Simulation summary

Measurements on Al6Ca5O14 (Cmc21) find a volume of 12.70 Å³/atom (diffraction). With r²SCAN, we obtain for C5A3 (Al6Ca5O14) a volume per atom of 12.7 Å3/atom.